Ag3AsSe3 (R3c): theory against experiment

Lattice constant a: calculated: GGA-PBEsol 11.34 Å; GGA-PBE 11.42 Å; r²SCAN 11.38 Å | experiment: 11.299 Å (diffraction)
Lattice constant c: calculated: GGA-PBEsol 8.376 Å; r²SCAN 8.962 Å; GGA-PBE 9.264 Å | experiment: 8.759 Å (diffraction)
Formation energy: calculated: r2SCAN+D4 -0.126 eV/atom; GGA-PBEsol -0.04 eV/atom; MACE-MPA-0 (machine-learned potential) -0.106 eV/atom; r²SCAN -0.136 eV/atom; SevenNet-l3i5+D3(BJ) (machine-learned potential) -0.06 eV/atom; SevenNet-l3i5 (machine-learned potential) -0.099 eV/atom; r2SCAN+rVV10 -0.115 eV/atom; GGA-PBE -0.096 eV/atom; SCAN -0.106 eV/atom | experiment: -101.8 kJ/mol, or -0.1507 eV/atom (formation enthalpy, powder, 298 K, EMF with solid electrolyte); -102 kJ/mol, or -0.151 eV per atom (formation enthalpy, at 298 K, by electromotive force measurements)
Volume: calculated: SevenNet-l3i5 (machine-learned potential) 24.89 Å³/atom; GGA-PBE 25.04 Å³/atom; PET-OMat-S+D3(BJ) (machine-learned potential) 22.14 Å³/atom; r²SCAN 23.91 Å³/atom; MACE-MPA-0 (machine-learned potential) 25.3 Å³/atom; r2SCAN+D4 23.19 Å³/atom; r2SCAN+rVV10 22.94 Å³/atom; SevenNet-l3i5+D3(BJ) (machine-learned potential) 21.89 Å³/atom; SCAN 23.6 Å³/atom; GGA-PBEsol 22.24 Å³/atom; PET-OMAD-S (machine-learned potential) 22.22 Å³/atom; PET-MAD-S 1.6 (machine-learned potential) 23.95 Å³/atom | experiment: 23.06 Å³/atom (diffraction)